Calculated properties

formula, space group, case, theory, remark, result, observed
GeCuPF, P4/mmm, -, r2SCAN, -, density of states within about 0.2 eV of the Fermi energy 0.147 states/eV per atom; Voigt–Reuss–Hill shear modulus 52.30 GPa; E_Hill 131.3 GPa; C11 137.1 GPa; C12 32.76 GPa; C13 54.49 GPa, -
Li4ZrS3O, Cmc21, "+1.6% uniaxial strain along [100], other dimensions held", PBE, doubtful, electron effective mass 1.81 m_e, -
Al6 Cu1 Pt2 Ti3, #44, "+3% equibiaxial strain in (010), other strain components zero", LDA, -, avg. NN distance rNN 2.698 Å; shortest bond length from Pt to its first coordination sphere 2.615 Å; longest Pt–neighbour distance in the first coordination sphere 2.931 Å, -
Bi1 N2 V6, #149, -, PET-OMAD-S (machine-learned potential), -, E_form -0.3 eV atom⁻¹, -
Al2AsP, P3m1, -, r2SCAN, -, bulk modulus B0 83 GPa, -
F6 Li2 Mn1, #162, -, PBE, doubtful: it includes the strain energy of another functional's geometry, relative energy vs. the P-3m1 polymorph -3.75 meV/atom, -
Co1 Ni1 Si2, #25, -1.5% uniaxial strain parallel to [001], PBEsol, -, computed energy band gap 0.0 eV, -
quartz (SiO2), #154, -, PBE, -, a-axis length 5.023 Å; c 5.511 Å; density 2.486 g cm⁻³; avg. NN distance rNN 1.625 Å, "a = 4.98, c = 5.46 Å (diffraction), density 2.65 g/cm³ (β-quartz (low-temperature, trigonal), 298 K)"
Ge1 Hf1 O3, #38, -, PW91, doubtful: it includes the strain energy of another functional's geometry, E_form -2.4 eV atom⁻¹, -
ordered CdSe0.5Te0.5, #160, (0001) in-plane biaxial strain of -1.5%, vdW-DF2, -, V/N 36 Å³ per atom, -
ordered Ta0.5Nb0.5Co3, #187, -, r2SCAN, -, density of states within about 0.2 eV of the Fermi energy 0.839 states/eV per atom, -
Cd3 Mg1 S2 Se2, #156, -, RPBE, without LO-TO splitting, highest optical phonon frequency at Γ 298 cm⁻¹, -
AuBi4, Ccce, -, revPBE, doubtful, density of states within about 0.2 eV of the Fermi energy 0.378 states/eV per atom, -
Al7 Cd1, #123, -, optB86b-vdW, -, V/N 17 Å³ per atom, -
Pb2ZrTiO6, R3m, -, r2SCAN, -, computed smallest valence-to-conduction band gap at the same k-point 3.174 eV, -
Ge2 Ni1 Pd1, #26, (001) in-plane biaxial strain of -4.5%, WC, -, density of states within about 0.2 eV of the Fermi energy 0.283 states/eV per atom, -
GeSi2N4, Pm, -, PBEsol, -, V/N 11 Å³ per atom, -
TiMoN2, P-3m1, -, LDA, -, density 7.599 g cm⁻³; avg. NN distance rNN 2.114 Å; a-axis length 2.810 Å; c 5.489 Å; average of the 6 shortest interatomic distances from the Ti site 2.102 Å, -
ordered In0.875Al0.125As, #25, (001) in-plane biaxial strain of +4.5%, PBEsol, -, V/N 28 Å³ per atom, -
Pt, Fm-3m, -, r2SCAN, -, density of states within about 0.2 eV of the Fermi energy 1.737 states/eV per atom; average Fermi velocity 4.387 10⁵ m/s; Voigt–Reuss–Hill shear modulus 49.89 GPa; E_Hill 141.1 GPa; C11 330.3 GPa; C12 244.0 GPa, "shear modulus 60.9 GPa (fcc), Young's modulus 168 GPa (293 K), C11 348.7 GPa (single crystal, 300 K, inelastic X-ray scattering), C12 250.7 GPa (fcc, 298 K)"
Ge1 O8 Si1 Sn2, #35, (001) in-plane biaxial strain of +2%, PBE, -, a-axis length 6.616 Å; b lattice parameter 6.632 Å; c 6.001 Å; density 5.879 g cm⁻³; avg. NN distance rNN 1.893 Å; shortest bond length from O to its first coordination sphere 1.805 Å, -
Ta3Ga, Cmmm, -, r2SCAN, -, V/N 17 Å³ per atom, -
Ge4 Hg1 S5, #139, -, AM05, -, computed energy band gap 0.0 eV, -
ordered Cd0.75Zn0.25S, #8, -2.4% uniaxial strain parallel to [100], PBEsol, -, computed energy band gap 1.2 eV, -